Calculated properties

Compound	Space group	measured	Theory	Remark	Enthalpy of formation [eV atom⁻¹]
SnHfO4	P-421m	-	PBE	doubtful: it includes the strain energy of another functional's geometry	-2.56
Hf2Ta3NbN6	P-6m2	-	PBEsol	-	-1.44
Pb3ZnSSe3	R3m	-	PBE	-	-0.46
PbSnSb2	R3m	-	optB88-vdW	doubtful: it includes the strain energy of another functional's geometry	0.15
Co3TlN	Pm-3m	-	PET-OMat-S (machine-learned potential)	-	0.14
Au2AgIn	P-6m2	-	r2SCAN	doubtful: it includes the strain energy of another functional's geometry	-0.09
AgCu2Al	R-3m	-	PET-MAD-S 1.6 (machine-learned potential)	-	-0.06
Ruddlesden–Popper SRO327	I4/mmm	-	PBEsol	-	-2.08
Ba2RuTaO6	P4/mmm	-	LDA	-	-3.06
GeSi7C8	R3m	-	PBEsol	doubtful: it includes the strain energy of another functional's geometry	-0.14
ScMnSe3	C2/m	-	LDA	doubtful: it includes the strain energy of another functional's geometry	-0.70
C14 YMg2	P63/mmc	formation enthalpy -42.61 kJ/mol (calorimetry)	LAK	doubtful: it includes the strain energy of another functional's geometry	-0.14